DFT (PBEsol) run on monoclinic Ba4Mg2P3Cl3 in C2/m finished: lattice constant a = 18.41 Å, lattice constant b = 4.396 Å, lattice constant c = 9.544 Å, density = 3.539 g/cm³, mean distance to the nearest neighbour = 2.763 Å, β of the conventional cell = 104.5 °
DFT (PBE) run on ScAu3 in P63/mmc, neutral Sc interstitial, 24-atom cell, Sc-rich finished: formation energy = 1.04 eV
r2SCAN meta-GGA run on Y2InCu in P4/mmm, neutral Cu vacancy, 32-atom cell finished: density of states within about 0.4 eV of the Fermi level = 0.747 states/eV per atom
r2SCAN meta-GGA run on aluminum arsenide (AlAs) finished: volume = 22.9 Å³/atom [observed: volume = 22.67 Å³/atom (diffraction)]
DFT (PBEsol) run on Pb8SeS7, sheet finished: ionization potential = 4.39 eV
r2SCAN meta-GGA run on Ba3P4 in Fdd2, (010) surface, 13.8 Å film finished: mean distance to the nearest neighbour = 2.649 Å, distance between the film's outermost nuclei = 12.12 Å, shortest distance between two atoms = 2.220 Å
DFT (PBE) run on trigonal HfMoC in P3m1, neutral Hf vacancy, 27-site supercell, all Δμ = 0 relative to the elemental phases finished: formation energy = 4.59 eV
DFT (PBE) run on Ba2HfZrO6 in P4/mmm finished: bulk modulus = 154 GPa
r2SCAN+D3(BJ)-ATM run on rhombohedral Ga2PSb in R3m, (11-20) face, slab thickness = 4.1 Å finished: computed smallest direct gap = 1.943 eV
DFT (PBEsol) run on monoclinic zirconia, (001) face, slab thickness = 5.3 Å (remark: doubtful: it includes the strain energy of another functional's geometry) finished: surface energy = 1.30 J/m2 [observed: ZrO2 (monoclinic, P21/c): mean surface energy = 2.9 J/m² (surface enthalpy, hydrated surface, averaged over facets, calorimetry on nanoparticles)]
DFT (PBEsol) run on famatinite-type Cu3AsSe4, Hg at the Cu position (site 1 of 2), 1/12 substitution finished: density of states within about 0.4 eV of the Fermi level = 0.393 states/eV per atom
DFT-LDA run on cubic Ti4Fe8SnC3 in Pm-3m finished: computed band gap = 0.00 eV
WC run on HfTiSiGeO8 in I-4m2 finished: formation energy = -2.89 eV/atom
DFT (PBEsol) run on orthorhombic Sn2S3Te in Ima2, Cl at the S position (site 2 of 2), 8.33% Cl doping finished: computed gap between filled and empty levels = 0.000 eV
DFT (PBE) run on wurtzite zinc sulfide finished: computed band gap = 2.08 eV [observed: band gap = 3.91 eV (2H, 2 K, gap at Gamma)]
PBE+D3(BJ) run on monoclinic WMoTe4 in Pm, 2D sheet, layer number N = 1 finished: mean distance to the nearest neighbour = 2.741 Å, height between the outermost atoms = 4.171 Å, lattice constant a = 3.435 Å, lattice constant b = 6.282 Å